Calculated properties

| Compound | Space group | System | Method | Remark | Theoretical energy gap [eV] | measured |
|---|---|---|---|---|---|---|
| AlN3Sc2 | No. 164 | -1% uniaxial strain along [11-20] | WC | - | 0.21 | - |
| ordered ZnSe0.5Te0.5 | No. 156 | +1.5% biaxial strain in the (11-20) plane | revPBE | - | 0.41 | unstrained ZnSe0.5Te0.5 (alloy, F-43m): band gap 2.12 eV |
| BaLaO6RuSr | No. 146 | -4.5% biaxial strain in the (0001) plane, other dimensions held | HSE06@PBE | - | 2.18 | - |
| GeO6Si2 | No. 5 | -1% biaxial strain in the (001) plane | HSE06 | - | 6.53 | - |
| spinel CdS4Sc2 | - | on the lattice of Lu2CdS4 | LDA | - | 0.75 | unstrained CdS4Sc2 (spinel, Fd-3m): band gap 2.3 eV |
| AlSb | No. 187 | on the lattice of InSb | rSCAN | - | 0.00 | unstrained AlSb (sphalerite, F-43m): band gap 1.6 eV (298 K) |
| CaKNbO6Zr | No. 216 | - | PBEsol | - | 2.35 | - |
| In2GaN3 | Cm | +2.4% uniaxial strain along [001] | HSE06+D4 | - | 0.96 | - |
| Ta2O5 | I4/mmm | - | PBEsol | - | 1.61 | Ta2O5 (phase not stated): band gap 3.9 eV |
| PbS2Zn | No. 166 | - | PBE | - | 0.21 | - |
| Li2HfWO6 | C2 | +1.6% uniaxial strain along [001], other dimensions held | HSE06@PBE | - | 5.31 | - |
| H4MgSr | No. 36 | at 6 GPa | HSE06@PBE | - | 3.41 | - |
| CuPt-ordered InAs0.5Sb0.5 | - | - | optB88-vdW | - | 0.00 | InAs0.5Sb0.5 (alloy, zinc blende, F-43m): band gap 0.11 eV (film, 5 K, magneto-infrared transmission) |
| ordered Ta0.5Nb0.5O2 | No. 109 | - | PBE | - | 0.00 | - |
| C2InTa | No. 186 | - | HSE06 | - | 1.21 | - |
| o-HfO2 | No. 29 | - | GW (G0W0 from PBE) | - | 5.93 | HfO2 (phase not stated): band gap 6.0 eV (gate dielectric) |
| Hf2Se6Ti | No. 164 | +0.8% biaxial strain in the (11-20) plane | PBEsol | - | 0.00 | - |
| cubic CaO3Zr | - | - | GW (G0W0 from LDA) | - | 5.12 | - |
| Fe2Co | R32 | -2.25% biaxial strain in the (0001) plane, other dimensions held | PBEsol | - | 0.00 | - |
| AlCuIr | No. 12 | at 8 GPa | r2SCAN | - | 0.00 | - |
| D022-Ga3Ti | - | +1.6% biaxial strain in the (100) plane, other dimensions held | PBE | - | 0.00 | unstrained Ga3Ti (tetragonal, I4/mmm): band gap 0 eV (a metal, no gap) |
| β-N4Sn3 | - | - | mBJ | - | 1.04 | N4Sn3 (γ, spinel, Fd-3m): band gap 1.6 eV (direct, approximate) |
| Al5C4Si2Ta | No. 164 | - | PBE | - | 0.00 | - |
| GaN4ScY2 | No. 160 | on the lattice of Y2ScInN4 | SCAN | - | 1.09 | - |
| HfSSe | - | sheet, +1% biaxial strain in its plane | HSE06@PBE | - | 1.68 | - |
| AlN | - | - | HSE06@PBE | - | 5.39 | band gap 6.28 eV (hexagonal, 0 K) |
| BiSbSeTe2 | No. 160 | - | GW (G0W0 from PBEsol) | doubtful: the gap is so narrow that the bands may be crossed or inverted | 0.09 | - |
| BiTe | No. 194 | - | LDA | - | 0.00 | - |
| Al3As2B3N4 | No. 156 | at 4.5 GPa | r²SCAN+rVV10 | - | 0.00 | - |
| Al6Ni2Ti3V | No. 10 | - | PBE | - | 0.00 | - |
| AlInN3Sc | No. 4 | - | PBEsol | - | 2.43 | - |
| Nd2O2S | No. 164 | - | PBEsol | - | 0.00 | band gap 4.28 eV (optical band gap) |